Calculated properties

[r2SCAN] Al1 N2 Nb1 in P-3m1, trigonal (remark: without LO-TO splitting): top optical phonon = 719 cm-1
[MACE-MPA-0 (machine-learned potential)] Fe3 S8 Ta3 in R-3m, rhombohedral (remark: without LO-TO splitting): top optical phonon = 345 cm-1
[LDA] Mo2 S2 Se1 Te1 in P3m1, trigonal (remark: without LO-TO splitting): top optical phonon = 439 cm-1
[PBEsol] Hg1 S2 Zn1 in P3m1, trigonal, +1.5% uniaxial strain parallel to [11-20] (remark: without LO-TO splitting): top optical phonon = 324 cm-1
[MACE-MPA-0 (machine-learned potential)] Te1 Zn1 in P6422, hexagonal (remark: without LO-TO splitting): top optical phonon = 178 cm-1; vs observed: Te1 Zn1 (F-43m): highest zone-centre phonon = 176.8 cm⁻¹ (inelastic neutron scattering at room temperature)
[r2SCAN] Al1 In1 O6 Sc2 in R3, rhombohedral, under 6 GPa (remark: without LO-TO splitting): top optical phonon = 688 cm-1
[MACE-MPA-0 (machine-learned potential)] Hf1 Se4 Zr1 in I-4m2, tetragonal, under 4.5 GPa (remark: without LO-TO splitting): top optical phonon = 160 cm-1
[MACE-MPA-0 (machine-learned potential)] Mo1 N6 Ti3 V2 in Pmm2, orthorhombic (remark: without LO-TO splitting): top optical phonon = 507 cm-1